{"compound": "rhombohedral Zr2PdAl3", "space_group": "R-3m", "system": "-1.5% strain applied along the [1-100] axis", "method": "optB88-vdW", "volume [Å³ per atom]": 18}
{"compound": "monoclinic Ba4AlGaTe8", "space_group": "Pm", "method": "HISS", "volume [Å³ per atom]": 37}
{"compound": "tetragonal Au2AgZn", "space_group": "P4/mmm", "system": "pressurized to 9 GPa", "method": "MS-B86bl", "volume [Å³ per atom]": 15}
{"compound": "trigonal YHf2N3", "space_group": "P-3m1", "method": "AM05+SOC", "volume [Å³ per atom]": 12}
{"compound": "La2AgSn", "space_group": "Fm-3m", "method": "AM05", "volume [Å³ per atom]": 28}
{"compound": "rhombohedral Nb3N2", "space_group": "R-3c", "method": "HISS+SOC", "volume [Å³ per atom]": 12}
{"compound": "NaInSe2", "space_group": "P-3m1", "system": "-1% biaxial strain in the (0001) plane", "method": "r2SCAN+rVV10", "volume [Å³ per atom]": 23, "lab value": "unstrained NaInSe2 (R-3m): volume 23.79 Å³/atom (diffraction)"}
{"compound": "monoclinic Cu2CdSnSSe3", "space_group": "Cm", "system": "+3% strain applied along the [010] axis", "method": "PBEsol", "volume [Å³ per atom]": 23}
{"compound": "trigonal TaWMo2N4", "space_group": "P-3m1", "system": "pressurized to 12 GPa", "method": "r2SCAN-L", "volume [Å³ per atom]": 10}
{"compound": "monoclinic Li2SnGeSe2S2", "space_group": "Cm", "method": "PBEsol", "volume [Å³ per atom]": 22}
{"compound": "tetragonal ZnAg", "space_group": "I41/amd", "method": "HSE12s", "volume [Å³ per atom]": 16, "lab value": "ZnAg (Pm-3m): volume 15.72 Å³/atom (diffraction)"}
{"compound": "TiAgZnSn", "space_group": "P4mm", "method": "optB86b-vdW", "volume [Å³ per atom]": 18}
{"compound": "Si4Ge3C", "space_group": "P-43m", "method": "PET-OMat-S (machine-learned potential)", "volume [Å³ per atom]": 18}
{"compound": "tetragonal Cs4TlI4Cl", "space_group": "I4", "system": "-0.8% strain applied along the [100] axis", "method": "HSE06", "volume [Å³ per atom]": 54}
{"compound": "LiRhTe2", "space_group": "P-3m1", "method": "PBEsol", "volume [Å³ per atom]": 21}
{"compound": "Ba2SrCaS4", "space_group": "P2/m", "system": "+2.25% uniaxial strain along [100]", "method": "PBEsol", "volume [Å³ per atom]": 28}
{"compound": "LaPd2Si", "space_group": "R-3m", "method": "r2SCAN", "volume [Å³ per atom]": 20}
{"compound": "trigonal CdZn5S3Te3", "space_group": "P3m1", "method": "PET-OMAD-S (machine-learned potential)", "volume [Å³ per atom]": 24}
{"compound": "TaTiCN", "space_group": "P-6m2", "method": "MS1", "volume [Å³ per atom]": 11}
{"compound": "cubic HfRuIrTl", "space_group": "F-43m", "method": "PET-OMAD-S (machine-learned potential)", "volume [Å³ per atom]": 17}
{"compound": "CaRu2GeP", "space_group": "I4mm", "method": "SCAN", "volume [Å³ per atom]": 17}
{"compound": "monoclinic Cd2Sn2As2BiSb", "space_group": "C2", "method": "CAM-B3LYP", "volume [Å³ per atom]": 32}
{"compound": "trigonal Hf2PtS4Se2", "space_group": "P3m1", "method": "r2SCAN+D3(BJ)", "volume [Å³ per atom]": 22}
{"compound": "tetragonal TaNbCo6Al4", "space_group": "I4/mmm", "system": "(001)-plane biaxial strain: -1.5%", "method": "HSEsol", "volume [Å³ per atom]": 11}
{"compound": "orthorhombic Mg4ZnS2Te3", "space_group": "Imm2", "method": "r2SCAN", "volume [Å³ per atom]": 28}
{"compound": "monoclinic BiSAt", "space_group": "P21/m", "system": "+3% strain applied along the [100] axis", "method": "PET-MAD-S 1.6+D3(BJ) (machine-learned potential)", "volume [Å³ per atom]": 36}
{"compound": "cubic TiNbAl4", "space_group": "F-43m", "method": "r2SCAN", "volume [Å³ per atom]": 16}
{"compound": "spinel cadmium indium oxide", "method": "LDA", "volume [Å³ per atom]": 14, "lab value": "volume 13.75 Å³/atom (diffraction)"}
{"compound": "triclinic SbAs2P9", "space_group": "P1", "method": "optB88-vdW", "volume [Å³ per atom]": 21}
{"compound": "Pd2GaAl2", "space_group": "P-3m1", "method": "optB88-vdW", "volume [Å³ per atom]": 17}
{"compound": "AgCu5", "space_group": "P4/mmm", "system": "at 10 GPa", "method": "HISS", "volume [Å³ per atom]": 12}
{"compound": "MgPbSn2Te4", "space_group": "P2/m", "system": "+1.5% biaxial strain in the (001) plane", "method": "SCAN", "volume [Å³ per atom]": 32}